Simulation summary

HSE06 hybrid DFT gives Ca2SnGeF8 (P4mm) (at 3 GPa) a calculated band-gap energy of 4.55 eV.
EAM (force field) predicts that FeCoPtNi (Pmmm) has a shear modulus (VRH average) of 51.74 GPa and a VRH Young's modulus of 142.0 GPa.
WC predicts that NaMo2O4 (I41/amd) has a net magnetization of 0.00 μB per atom.
DFT (PBEsol) gives Na2LiS3 (Amm2) (+1% biaxial strain in the (001) plane) a cell length a of 5.208 Å, a b of 12.86 Å, a cell length c of 7.288 Å, a ρ of 2.028 g/cm³, a mean NN distance of 2.457 Å and a min. S–1NN distance of 2.137 Å.
DFT (PBEsol) gives Li2CaGeO4 (I-42m) (-1.5% biaxial strain in the (001) plane) a mean atomic volume of 10.7 Å3/atom. In experiments on unstrained Li2CaGeO4 (I-42m), the volume is 10.89 Å³/atom (diffraction).
GW (G0W0@PBE) predicts that LiI (P63mc) has a calculated band-gap energy of 6.43 eV. In experiments on LiI (P63mc), the optical gap is 6.12 eV (film, exciton spectrum).
r2SCAN meta-GGA gives InSb (remark: doubtful: the gap is so narrow that the bands may be crossed or inverted) a calculated band-gap energy of 0.11 eV. Measurements on it find a band gap of 0.17 eV (298 K, direct).
DFT (PBEsol) predicts that FeCl3 (Pm-3m) (at 6 GPa) has a mean atomic volume of 23.4 Å3/atom. When FeCl3 (R-3) at ambient pressure is measured, the volume is 23.04 Å³/atom (diffraction).
PET-OMat-S (machine-learned potential) predicts that HfZrNi6 (P-6m2) (+2% uniaxial strain along [11-20]) has a mean atomic volume of 13.1 Å3/atom.
DFT (PBE) gives InGaAlN3 (Cmc21) (remark: doubtful) a hole conductivity effective mass (directional harmonic mean) of 0.541 m0.
PBEsol+D3(BJ) predicts that 3R-WS2 (-2.25% biaxial strain in the (0001) plane, other dimensions held) has an electron band mass of 0.40 m0.
rev-vdW-DF2 predicts that MgCuO2 (P4/nmm) (remark: doubtful) has a DOS within ~0.2 eV of E_F of 0.381 states/eV per atom.
DFT (PBE) predicts that HfSi7C8 (P3m1) has an electron band mass of 1.06 m0.
MACE-MPA-0+D3(BJ) (machine-learned potential) predicts that Pb2SnTiO6 (P4mm) has a formation energy per atom of -2.07 eV/atom.
DFT (PBEsol) predicts that Mn6In2CN (P4/mmm) (-0.5% biaxial strain in the (001) plane) has a relative change in the (001) interplanar spacing of 0.289 %.
MACE-MPA-0 (machine-learned potential) predicts that BaMg2Sb2 (P-3m1) has an incompressibility of 39 GPa.
PET-OMAD-S (machine-learned potential) gives α-Sc (remark: without LO-TO splitting) a highest phonon wavenumber at q = 0 (without LO–TO splitting) of 190 cm⁻¹. When it is measured, the highest zone-centre phonon is 230.5 cm⁻¹ (inelastic neutron scattering).
DFT-LDA gives Zr2GeSiO8 (I-4) a calculated smallest direct gap of 4.304 eV.
SevenNet-l3i5 (machine-learned potential) gives MgZn2O3 (I-4m2) (+2.4% biaxial strain in the (001) plane) a lowest optical phonon frequency at Γ (imaginary shown as negative) of 123.8 cm⁻¹.
HSEsol predicts that Sc2Ge2Te5 (P-3m1) (+1.2% uniaxial strain along [11-20]) has a calculated band-gap energy of 1.00 eV.
rev-vdW-DF2 gives MnCl2 (C2/m) (+1% uniaxial strain along [100]) a net magnetization of 0.00 μB per atom.
Stillinger-Weber (force field) gives CdHgSTe (P3m1) (+2.4% uniaxial strain along [0001]) a mean atomic volume of 29.2 Å3/atom.
DFT-LDA gives SnPb2SiGe4 (Amm2) (+1.5% biaxial strain in the (010) plane, other dimensions held) a calculated band-gap energy of 0.00 eV.
LDA (VWN) predicts that a 2D slab of MoZrTaSe6 has a DOS within ~0.2 eV of E_F of 0.607 states/eV per atom and a largest local spin magnetic moment μ_spin of 0.000 Bohr magnetons.
PET-OMAD-S (machine-learned potential) gives TaW2Ge3Si3 (Cm) a lowest optical phonon frequency at Γ (imaginary shown as negative) of 116.4 cm⁻¹.
DFT (PBE) gives Rb3BiSbCl9 (P3m1) (on the lattice of Cs3BiSbCl9) a mean NN distance of 2.847 Å and an average distance from the Rb site to its 12 nearest neighbors of 3.933 Å.
PET-OMat-S (machine-learned potential) gives MnNiP2 (P-3m1) a mean atomic volume of 12.6 Å3/atom.
DFT (PBEsol) predicts that Hf3Ru3BiAs2 (P3) (+4.5% biaxial strain in the (0001) plane, other dimensions held) has a DOS within ~0.2 eV of E_F of 0.586 states/eV per atom, a ΔE vs. the undeformed cell of 72.26 meV atom⁻¹ and a mean in-plane stress σ_∥ (positive = tensile) of 13.10 GPa.
DFT (PBEsol) gives Pt3Au (Pm-3m) (on the lattice of Fe3Au) (remark: doubtful) a DOS within ~0.2 eV of E_F of 0.870 states/eV per atom and a longitudinal acoustic velocity (polycrystalline average) of 5.813 km/s.
PET-MAD-S 1.6+D3(BJ) (machine-learned potential) predicts that GaAlO3 (R-3) (+1.6% biaxial strain in the (0001) plane) (remark: without LO-TO splitting) has a highest phonon wavenumber at q = 0 (without LO–TO splitting) of 705 cm⁻¹.
DFT (PBEsol) gives MnFe5Ni6 (P4/mmm) (-1% biaxial strain in the (001) plane) a mean atomic volume of 10.6 Å3/atom.
r2SCAN meta-GGA predicts that Pd3CuSn2 (Immm) has a DOS within ~0.2 eV of E_F of 0.376 states/eV per atom.